When CsBF$_{4}$ (#85) is calculated with r²SCAN (remark: without LO-TO splitting), the highest optical phonon frequency at Γ is 1077 cm⁻¹.

We ran GGA-PBEsol on Rb$_{2}$LiAlF$_{6}$ (#225) (remark: without LO-TO splitting) and found that its highest optical phonon frequency at Γ is 532 cm⁻¹.

When AlCl5Li2 (P21, No. 4) is calculated with r²SCAN+rVV10 (remark: without LO-TO splitting), the highest optical phonon frequency at Γ is 520 cm⁻¹.

We ran r²SCAN on α-PbO2-type GeO2 (Pbcn) (remark: without LO-TO splitting) and found that its highest optical phonon frequency at Γ is 821 cm⁻¹. In experiments on GeO2 (rutile, P42/mnm), the highest zone-centre phonon is 870 cm⁻¹ (single crystal, B2g, Raman).

When Ag$_{3}$Ir(CN)$_{6}$ (#8) is calculated with r²SCAN (remark: without LO-TO splitting), the highest optical phonon frequency at Γ is 2301 cm⁻¹.

We ran r²SCAN on V$_{2}$MoO$_{8}$ (#59) (remark: without LO-TO splitting) and found that its highest optical phonon frequency at Γ is 1039 cm⁻¹.

We ran HSE on LiBiTi2O6 (R3) (remark: without LO-TO splitting) and found that its highest optical phonon frequency at Γ is 836 cm⁻¹.

We ran r²SCAN on ordered Sn$_{0.5}$Si$_{0.5}$F$_{3}$ (#1) (remark: without LO-TO splitting) and found that its highest optical phonon frequency at Γ is 737 cm⁻¹.

We ran r²SCAN on Sc$_{2}$Ge$_{2}$O$_{7}$ (#122) (remark: without LO-TO splitting) and found that its highest optical phonon frequency at Γ is 841 cm⁻¹.

When Na$_{2}$MgGeS$_{4}$ (#7) is calculated with r²SCAN+rVV10 (remark: without LO-TO splitting), the highest optical phonon frequency at Γ is 429 cm⁻¹.

When Bi(CO$_{3}$)(OH) (#19) is calculated with HSE (remark: without LO-TO splitting), the highest optical phonon frequency at Γ is 3696 cm⁻¹.

When NaLaO2 (R-3m) is calculated with r²SCAN+rVV10 (remark: without LO-TO splitting), the highest optical phonon frequency at Γ is 427 cm⁻¹.

When MgIn$_{2}$Te$_{4}$ (#82) is calculated with r²SCAN (remark: without LO-TO splitting), the highest optical phonon frequency at Γ is 254 cm⁻¹.

When alpha-Ga$_{2}$O$_{3}$ is calculated with r²SCAN (remark: without LO-TO splitting), the highest optical phonon frequency at Γ is 700 cm⁻¹. Measurements on Ga2O3 (corundum, R-3c) find a highest zone-centre phonon of 686.7 cm⁻¹ (film, Raman scattering).

We ran r²SCAN on witherite (BaCO3) (Pnma) (remark: without LO-TO splitting) and found that its highest optical phonon frequency at Γ is 1521 cm⁻¹. Measurements on it find a highest zone-centre phonon of 1520 cm⁻¹ (unpolarised Raman).

We ran r²SCAN on K$_{2}$UTiO$_{6}$ (#12) (remark: without LO-TO splitting) and found that its highest optical phonon frequency at Γ is 840 cm⁻¹.

We ran r²SCAN on BiGeSbO$_{6}$ (#149) (remark: without LO-TO splitting) and found that its highest optical phonon frequency at Γ is 694 cm⁻¹.

We ran r²SCAN on Ba$_{3}$W$_{2}$O$_{9}$ (#166) (remark: without LO-TO splitting) and found that its highest optical phonon frequency at Γ is 868 cm⁻¹.

When LiMgF3 (Pna21) is calculated with r²SCAN (remark: without LO-TO splitting), the highest optical phonon frequency at Γ is 527 cm⁻¹.

We ran r²SCAN on alpha-KNO3 (Pnma) (remark: without LO-TO splitting) and found that its highest optical phonon frequency at Γ is 1472 cm⁻¹.

When Li$_{2}$LaSiN$_{3}$ (#12) is calculated with r²SCAN (remark: without LO-TO splitting), the highest optical phonon frequency at Γ is 879 cm⁻¹.

When CdSbSe$_{2}$I (#160) is calculated with r²SCAN (remark: without LO-TO splitting), the highest optical phonon frequency at Γ is 194 cm⁻¹.

We ran GGA-PBE on TaO2(ClO2) (P21) (remark: without LO-TO splitting) and found that its highest optical phonon frequency at Γ is 908 cm⁻¹.

We ran r²SCAN on Li5NBr2 (Immm) (remark: without LO-TO splitting) and found that its highest optical phonon frequency at Γ is 653 cm⁻¹.

We ran r²SCAN+rVV10 on Sn(SCN)2 (P-1) (remark: without LO-TO splitting) and found that its highest optical phonon frequency at Γ is 2146 cm⁻¹.

When Li3BN2 (P42/mnm) is calculated with r²SCAN (remark: without LO-TO splitting), the highest optical phonon frequency at Γ is 1724 cm⁻¹.

We ran HSE on TlBF$_{4}$ (#141) (remark: without LO-TO splitting) and found that its highest optical phonon frequency at Γ is 1088 cm⁻¹.

We ran r²SCAN+rVV10 on NaAlSe2 (Fdd2) (remark: without LO-TO splitting) and found that its highest optical phonon frequency at Γ is 389 cm⁻¹.

We ran r²SCAN on AgPt(CN)$_{3}$ (#9) (remark: without LO-TO splitting) and found that its highest optical phonon frequency at Γ is 2283 cm⁻¹.

We ran r²SCAN+rVV10 on PbI$_{2}$ (#62) (remark: without LO-TO splitting) and found that its highest optical phonon frequency at Γ is 119 cm⁻¹. When PbI2 (P-3m1) is measured, the highest zone-centre phonon is 93.97 cm⁻¹ (film, Raman spectroscopy).

When TbVO4 (I41/amd) is calculated with r²SCAN (remark: without LO-TO splitting), the highest optical phonon frequency at Γ is 915 cm⁻¹. In experiments on TbVO4 (I41/amd), the highest zone-centre phonon is 882 cm⁻¹ (Raman).

We ran r²SCAN+rVV10 on Cd$_{3}$I$_{5}$Br (#59) (remark: without LO-TO splitting) and found that its highest optical phonon frequency at Γ is 178 cm⁻¹.